| compound | space group | functional | remark | volume [Å³ per atom] | observed |
|---|---|---|---|---|---|
| Tl2LiAgI2Cl2 | Pmm2, orthorhombic | PBEsol | - | 30.2 | - |
| RuCo5Cu2 | Immm, orthorhombic | PBEsol | - | 11.0 | - |
| Cs5CuBi2 | R-3m, rhombohedral | r2SCAN | - | 46.9 | - |
| Ca2AuGa | Amm2, orthorhombic | PET-OMAD-S (machine-learned potential) | - | 25.1 | - |
| Ni3B | I-4, tetragonal | r2SCAN | - | 9.0 | Ni3B (Pnma): volume 9.48 Å³/atom (293 K, diffraction) |
| Sc4RuCo | I422, tetragonal | r²SCAN+rVV10 | - | 19.0 | - |
| PtGaSi | P4/nmm, tetragonal | r2SCAN | - | 16.6 | - |
| In2AlAsSb2 | I-4m2, tetragonal | HSE06 | - | 30.9 | - |
| Zr3RhGa5 | P-62m, hexagonal | PBEsol | - | 16.8 | - |
| Sc4As2PSe | P2/m, monoclinic | r2SCAN | - | 20.1 | - |
| BaCu2P2 | I4/mmm, tetragonal | PBEsol | - | 18.4 | - |
| Pt2In3 | P-3m1 | PBEsol | - | 19.8 | - |
| TiRhCu4 | F-43m, cubic | r2SCAN | - | 12.5 | - |
| La2S3 | C2/m | PET-MAD-S 1.6 (machine-learned potential) | - | 31.3 | La2S3 (Pnma): volume 25.78 Å³/atom (diffraction) |
| Co3NiCu3 | I4mm, tetragonal | EAM (force field) | - | 11.4 | - |
| W5Mo | C2/m, monoclinic | PBEsol | - | 15.7 | - |
| CaMg2CdTe2Se2 | I4/mmm, tetragonal | PET-MAD-S 1.6 (machine-learned potential) | - | 25.7 | - |
| Nb3W2Mo2 | Fmmm, orthorhombic | r2SCAN | - | 16.6 | - |
| GdPdSb | P63mc, hexagonal | MACE-MPA-0 (machine-learned potential) | - | 23.0 | - |
| Ta3NbNi2Si4 | Cm | MACE-MPA-0 (machine-learned potential) | - | 14.0 | - |
| KHSe | Cc, monoclinic | PBEsol | - | 34.1 | - |
| IrPdCoNiSi2 | Pmm2 | OFR2 | - | 12.3 | - |
| V2FeNi3Zn6 | I4mm, tetragonal | r2SCAN | doubtful | 12.6 | - |
| KAgO2 | P2/m, monoclinic | r²SCAN-L | - | 15.8 | - |
| YbOBr | P4/nmm, tetragonal | rVV10 | - | 20.1 | volume 19.84 Å³/atom (diffraction) |
| ordered WSnTe1.5S2.5 | P1, triclinic | r²SCAN+rVV10 | doubtful: the cells may differ in a second way, such as a distortion that only some of them made, so their differences needn't come from the stated change | 24.6 | - |
| AsSeCl | P63mc, hexagonal | rVV10 | - | 24.7 | - |
| BaEuTi2O5 | I4mm, tetragonal | PBEsol | - | 13.2 | - |
| KAt | Fm-3m, cubic | PET-MAD-S 1.6 (machine-learned potential) | - | 50.0 | - |
| TiCo | Pnma, orthorhombic | PBEsol | - | 12.8 | - |
| ordered Ge0.5Sn0.25Si0.25O2 | Imm2, orthorhombic | WC | - | 9.9 | - |
| Nd2BiSb3O8I2 | I4mm, tetragonal | PBEsol | - | 17.6 | - |